Computed values

| crystal | symmetry | system | experiment | method | result |
|---|---|---|---|---|---|
| SrBiSbO6 | P312 | - | - | r2SCAN+rVV10 | crystallographic density Dx 6.30 g/cm^3; energy above the convex hull of competing phases 27 meV/atom; cohesive energy Ec 4.55 eV atom⁻¹ |
| tetragonal AgCu2TaTe4 | No. 111 | - | - | HSE06 with spin-orbit coupling | theoretical bandgap energy 1.59 eV |
| monoclinic Ba5Ta4O14 | No. 12 | - | - | DFT-r2SCAN | shear elastic modulus 58 GPa; Young's modulus E 149 GPa |
| orthorhombic Ni3Si2 | No. 63 | - | - | DFT-r2SCAN | bulk modulus 208 GPa |
| monoclinic K2Ti3O6 | No. 11 | - | - | DFT-r2SCAN | ΔEf -2.84 eV atom⁻¹ |
| SiCl2 | Pnma | - | - | DFT-r2SCAN | ε_elec from r2SCAN 3.23 |
| ZrNbSi | P4/nmm | - | - | DFT-r2SCAN | ΔEf -0.80 eV atom⁻¹ |
| tetragonal Co14Al | No. 136 | - | - | DFT-r2SCAN | crystallographic density Dx 8.56 g/cm^3; energy above the convex hull of competing phases 94 meV/atom; cohesive energy Ec 4.63 eV atom⁻¹; N(EF) 0.92 per eV per atom |
| orthorhombic GaTi4Ge2AsO16 | No. 51 | - | - | DFT-r2SCAN | mean atomic volume 10.0 Å³/atom |
| triclinic Ge11O16 | No. 1 | - | - | DFT-r2SCAN | total magnetic moment per atom 0.00 μ_B/atom |
| rhombohedral HgMo2Te4 | No. 166 | start: HSE06 | - | G0W0 from HSE06 (with r2SCAN's spin-orbit coupling added) | spin-orbit-corrected minimum direct gap from HSE06-based G₀W₀ 1.33 eV; smallest vertical gap relative to the band gap Eg, both from HSE06-based G₀W₀ with spin-orbit effects included 0.10 eV |
| rhombohedral Nd3SbSe3 | No. 161 | - | - | DFT-r2SCAN | crystallographic density Dx 6.96 g/cm^3; energy above the convex hull of competing phases 45 meV/atom |
| Ta6Au2C3 | R-3m | - | - | DFT-r2SCAN | crystallographic density Dx 15.78 g/cm^3; energy above the convex hull of competing phases 27 meV/atom; cohesive energy Ec 7.54 eV atom⁻¹; N(EF) 0.42 per eV per atom |
| Bi2W2O9 | Pbcn | - | volume = 13.41 Å³/atom (298 K, diffraction) | DFT-HSE06 | mean atomic volume 13.8 Å³/atom |
| monoclinic Sr10Ni5O19 | No. 12 | - | - | DFT-r2SCAN | bulk modulus 124 GPa |
| trigonal CuBe3AlO5 | No. 156 | (10-10) surface | - | DFT-r2SCAN | surface formation energy 1.82 J/m² |
| rhombohedral Sr2Eu2Te3 | No. 166 | - | - | r2SCAN+rVV10 | shear elastic modulus 18 GPa; Young's modulus E 45 GPa |
| monoclinic CuHgSi3P5 | No. 5 | - | - | DD-r2SCANH with spin-orbit coupling | minimum direct energy gap less the fundamental gap with the dielectric-dependent hybrid DD-r²SCANH 0.08 eV |
| monoclinic Rb3PbLa4Ta5O21 | No. 11 | - | - | DFT-r2SCAN | shear elastic modulus 23 GPa; Young's modulus E 59 GPa |
| cubic Co8Ni13B6Sb2 | No. 225 | (111) surface | - | PET-MAD | machine learning force field (MLFF) energy of nondissociative H2O adsorption at MLFF-relaxed geometries -0.91 eV |
| Fe6Ge2P | P-62m | (10-11) surface | - | DFT-r2SCAN | surface formation energy 1.30 J/m² |
| Ba2LuInTe5 | Cmc21 | - | - | DFT-HSE06 | theoretical smallest valence-to-conduction band separation at the same k-point 1.43 eV; theoretical band-gap energy (incl. SOC) 1.15 eV |
| Zr24N31 | R3 | - | - | DFT-r2SCAN | ΔEf -1.73 eV atom⁻¹ |
| triclinic Na4W5S20 | No. 1 | - | - | DFT-HSE06 | theoretical smallest valence-to-conduction band separation at the same k-point 2.28 eV; theoretical band-gap energy (incl. SOC) 2.11 eV |